First-principles data

With GGA-PBEsol, we obtain for the (010) surface of TiAg2Cu3Al4 (space group Cm) (8.3 Å film) a density of states within about 0.2 eV of the Fermi level of 0.495 states/eV per atom. With MACE-MPA-0 (machine-learned potential), we obtain for the (100) face of W-Mo-Cr compound WMoCr (space group P4/nmm) (9.1 Å thin film) a surface energy of 3.26 J/m2. With GGA-PBEsol, we obtain for Bi substituting for Sn in Au8Sn (space group I4/mmm) (1 in 8) a substitution energy of 0.56 eV. With GGA-PBEsol, we obtain for a Sb dopant on a S site (Sb_S) in AgCNS (space group Pnnm) (1/16 substitution) a net spin moment of the cell of 0.995 μB and a largest spin moment on one atom of 0.088 μB. Calculations on a Pb dopant on a Mo site (Pb_Mo) in Mo-Pt compound MoPt2 (space group Cmcm) (1/12 substitution) with r2SCAN+SOC yield a density of states within about 0.4 eV of the Fermi level of 0.589 states/eV per atom. Measurements on CdSe (α, P63mc) find a formation enthalpy of -136.4 kJ/mol, or -0.7068 eV/atom (298.15 K, emf). With r2SCAN+D3(BJ)-ATM+SOC, we obtain for the cadmium selenide CdSe (space group P4_2/mnm) (remark: doubtful: it includes the strain energy of another functional's geometry) a formation energy of -0.69 eV/atom. Experimentally, TaKO3 (Pm-3m) has a band gap of 3.5 eV (powder, diffuse reflectance). With DD-r2SCANH, we obtain for cubic TaKO3 a calculated widest gap near the Fermi level of 4.205 eV and a calculated gap between filled and empty levels of 4.205 eV. Calculations on the neutral H interstitial (H_i) in r-BN (space group R3m) (simulation box of 64 atoms) with mTASK yield a net spin moment of the cell of 1 μB and a largest spin moment on one atom of 0.100 μB. Calculations on the (110) face of Nb-Mn-Al compound Nb4Mn5Al (space group P4/mmm) (8.6 Å thin film) with BEEF-vdW (remark: doubtful: it includes the strain energy of another functional's geometry) yield a surface energy of 2.39 J/m2. Calculations on an As dopant on an O site (As_O) in iridium oxide IrO2 (space group Pa-3) (1/16 substitution) with optB86b-vdW yield a density of states within about 0.4 eV of the Fermi level of 0.602 states/eV per atom. With r2SCAN+SOC, we obtain for RhPt4Al5 (space group P4/m) a density of states within about 0.2 eV of the Fermi level of 0.332 states/eV per atom. Calculations on the (11-20) face of magnesium zirconium oxide MgZrO3 (space group R-3) (5.3 Å thin film) with HSE06 hybrid DFT yield an electron affinity of 2.20 eV. With SevenNet-0 (machine-learned potential), we obtain for MgSbSe2Br (space group C2/m) a lowest optical phonon at the zone centre (negative if imaginary) of 27.33 cm⁻¹. Calculations on the (100) face of TeSe5 (space group C2) (21.1 Å thin film) with DFT-LDA yield a calculated smallest direct gap of 0.543 eV. With r2SCAN meta-GGA, we obtain for a Lu dopant on an Y site (Lu_Y) (next to 3 Ge and 3 Te) in PtY8Ge3Te4 (space group R-3m) (1/16 substitution) a substitution energy of 0.35 eV. Calculations on a neutral Ge antisite on the vanadium site (Ge_V) (site 1 of 5) in vanadium ruthenium germanide V12RuGe3 (space group Pmmm) (32-atom supercell, referenced to the pure elements) with r2SCAN meta-GGA yield a formation energy of 0.37 eV. With r2SCAN+SOC, we obtain for the (001) face of Ta-Pt compound TaPt8 (space group I4/mmm) (7.8 Å thin film) a work function of 5.29 eV. With GGA-PBEsol, we obtain for a neutral S antisite on the C site (S_C) in InZr4C2S (space group P-6m2) (32-atom supercell, referenced to the pure elements) a formation energy of -0.61 eV. With r2SCAN meta-GGA, we obtain for a neutral P vacancy (site 2 of 2) in In2Ga2P3As (space group Amm2) (32-atom cell) (remark: doubtful: the moment doesn't fit the electron count, so bands are partly filled on this k-mesh) a net spin moment of the cell of 0.889 μB and a largest spin moment on one atom of 0.099 μB. With MACE-MPA-0 (machine-learned potential), we obtain for a neutral O vacancy in stishovite (SiO2) (space group P42/mnm) (24-atom cell, O-rich) a formation energy of 7.53 eV. Calculations on CoNiAgAl3 (space group I4/mmm) with HSE06 hybrid DFT yield a calculated band gap of 0.00 eV. With r2SCAN meta-GGA, we obtain for the (11-20) face of magnesium indium arsenide MgIn2As2 (space group P6_3/mmc) (8.1 Å thin film) a calculated smallest direct gap of 0.283 eV. Calculations on the (11-20) face of Zn4HgS3Te2 (space group R3m) (6.1 Å thin film) with GGA-PBEsol yield a surface energy of 0.29 J/m2. Calculations on a Pb dopant on a Sn site (Pb_Sn) in strontium calcium tin telluride Sr2CaSnTe4 (space group P2/m) (1/4 substitution) with GGA-PBEsol yield a substitution energy of -0.27 eV.